Computed values

[MACE-MPA-0+D3(BJ) (machine-learned potential)] Zn6S2Te3Se (P1): mean atomic volume = 24.1 Å³ per atom
[r²SCAN+D3(BJ)] C5FeO5 (C2/c), at 6 GPa: mean atomic volume = 11.9 Å³ per atom; vs expt.: C5FeO5 (C2/c) at ambient pressure: volume = 16.01 Å³/atom (diffraction)
[r²SCAN+D3(BJ)] HgInTeI (P3m1), -1.6% biaxial strain in the (0001) plane: mean atomic volume = 36.1 Å³ per atom
[DFT-HSE06] TlYbBr3 (Pm-3m) (remark: doubtful: two programs disagree under PBEsol): mean atomic volume = 35.6 Å³ per atom
[DFT-PBEsol] Sr4Al5Ga (Amm2): mean atomic volume = 29.0 Å³ per atom
[MACE-MPA-0 (machine-learned potential)] CoRhNi10 (I4/mmm): mean atomic volume = 11.3 Å³ per atom
[PET-OMAD-S (machine-learned potential)] Ca6As3P (Cm): mean atomic volume = 26.6 Å³ per atom
[PET-OMAD-S (machine-learned potential)] BaGe2As2 (P42mc): mean atomic volume = 26.2 Å³ per atom; vs expt.: volume = 26.26 Å³/atom (diffraction)
[vdW-DF3-opt1] Hg8Ge (I4/mmm): mean atomic volume = 23.7 Å³ per atom
[DFT-r2SCAN] FrCu3S2 (P-3m1): mean atomic volume = 28.2 Å³ per atom
[DFT-r2SCAN] VPd (P4/mmm): mean atomic volume = 13.9 Å³ per atom
[DFT-PBEsol] Ti3MoN4 (R-3m), +1% biaxial strain in the (0001) plane: mean atomic volume = 9.5 Å³ per atom